Calculations on Sc2InGaO6 (R3) (+2% biaxial strain in the (11-20) plane, other dimensions held) with GGA-PBEsol yield a computed VBM–CBM gap of 3.44 eV.
With HSE06@PBE, we obtain for magnesium aluminum oxide spinel (biaxially strained by -1% in the (001) plane) a computed VBM–CBM gap of 7.15 eV.
Calculations on Al2SiO5 (Cmcm) with HSE06@PBE yield a computed VBM–CBM gap of 7.66 eV. When Al2SiO5 (Pnma) is measured, the band gap is 9.1 eV (single crystal, XPS valence edge plus core-level electron energy loss onset).
Calculations on LuAl₃O₆ (R3) with vdW-DF yield a computed VBM–CBM gap of 5.42 eV.
Calculations on SiGe (P6̄m2) (biaxially strained by -1.5% in the (101̄0) plane) with HSE yield a computed VBM–CBM gap of 0.83 eV. Experimentally, Si0.5Ge0.5 (alloy, amorphous) has an optical gap of 1.43 eV (film, hydrogenated a-Si,Ge:H, about 50 at.% Ge, magnetron sputtered, Tauc plot).
With r²SCAN+SOC, we obtain for ilmenite-type zinc tin trioxide a computed VBM–CBM gap of 2.14 eV. In experiments on it, the band gap is 3.7 eV (powder, optical absorption).
Calculations on aluminium nitride (P6₃/mmc) (under uniaxial strain of -0.75% in the [112̄0] direction) with GW (G0W0 from PBE) yield a computed VBM–CBM gap of 6.31 eV. Experiment gives unstrained AlN (wurtzite, P63mc) a band gap of 6.28 eV (300 K).
With GGA-PBEsol, we obtain for ScAlN₂ (P4/mmm) (biaxially strained by +0.8% in the (110) plane) a computed VBM–CBM gap of 0.57 eV.
With GLLB-SC, we obtain for LiCuIn₂Se₄ (I4̄) (biaxially strained by -1.2% in the (001) plane) a computed VBM–CBM gap of 1.39 eV. Experimentally, unstrained LiCuIn2Se4 (alloy, I-42d) has a band gap of 1.5 eV.
With PBE+D3(BJ), we obtain for SnPtS₄ (C2/m) a computed VBM–CBM gap of 1.00 eV.
Calculations on PbCd₂S₃ (Cc) (ordered variant in P1) with GGA-PBEsol yield a computed VBM–CBM gap of 1.80 eV.
Calculations on TaMoCN (Pmm2) with LDA yield a computed VBM–CBM gap of 0.00 eV.
With AM05, we obtain for Ni₃AlBi (P6̄m2) a computed VBM–CBM gap of 0.00 eV.
With GGA-PBE, we obtain for low-temperature 2H-barium manganese trioxide a computed VBM–CBM gap of 0.27 eV.
With HSE06@PBE, we obtain for Rb₆ClBr₅ (C2/m) (biaxially strained by +1% in the (100) plane) a computed VBM–CBM gap of 5.22 eV.
Calculations on WMoTe4 (P21/m) with HSE yield a computed VBM–CBM gap of 0.00 eV.
With LDA, we obtain for TiSe₂O₆ (P2₁/c) (biaxially strained by +1.5% in the (100) plane) a computed VBM–CBM gap of 2.34 eV.
Calculations on HfPtS2Se2 (Pm) (+4.5% shear strain between [010] and [100]) with GW (G0W0 from PBE) yield a computed VBM–CBM gap of 1.04 eV.
With GW (G0W0 from PBE), we obtain for zincblende zinc(II) sulfide (F4̄3m) a computed VBM–CBM gap of 3.15 eV. In experiments on it, the band gap is 3.84 eV (β, zincblende).
Calculations on aluminium tantalate (C2/m) (under uniaxial strain of +3% in the [010] direction) with HSE06@PBE yield a computed VBM–CBM gap of 5.87 eV.
With HSE, we obtain for Li₄Cd₂SnGeS₈ (Pm) (external pressure of 0.5 GPa) a computed VBM–CBM gap of 3.30 eV.
With PBE+U, we obtain for Pb₃Ti₂SnO₉ (Pm) (biaxially strained by +2% in the (001) plane) a computed VBM–CBM gap of 2.39 eV.
Calculations on Ge₃Si₅ (Cm) (under uniaxial strain of -1.5% in the [100] direction) with PBE0@PBE yield a computed VBM–CBM gap of 1.52 eV.
Calculations on an isolated sheet of gallium monosulfide with PBE0@PBE yield a computed VBM–CBM gap of 4.04 eV.
With GGA-PBE, we obtain for Hf₃BC₂ (I4/mmm) (external pressure of 12 GPa) a computed VBM–CBM gap of 0.00 eV.
Calculations on a sheet of Bi4S3Te3 with HSE yield a computed VBM–CBM gap of 0.94 eV.
Calculations on In4Se3S (P3m1) with HSE yield a computed VBM–CBM gap of 1.23 eV.
Calculations on Ca₂TiSnO₆ (Pmm2) with HSE yield a computed VBM–CBM gap of 4.29 eV.
Calculations on Ga₂AlN₃ (I4̄m2) (applied [100]–[001] shear of +4.5%) with TASK yield a computed VBM–CBM gap of 3.53 eV. In the lab, Ga2AlN3 (alloy, P63mc) shows a band gap of 4.09 eV (film, photoluminescence peak).
With GGA-PBEsol, we obtain for SrAl₂TiO₆ (R32) (lattice parameters set to SrAl₂ZrO₆ values) a computed VBM–CBM gap of 1.95 eV.
With GGA-PBEsol, we obtain for LuAlTiO5 (Amm2) (at 6 GPa) a computed VBM–CBM gap of 2.49 eV.
Calculations on SnSiO₄ (P2) with LAK yield a computed VBM–CBM gap of 2.92 eV.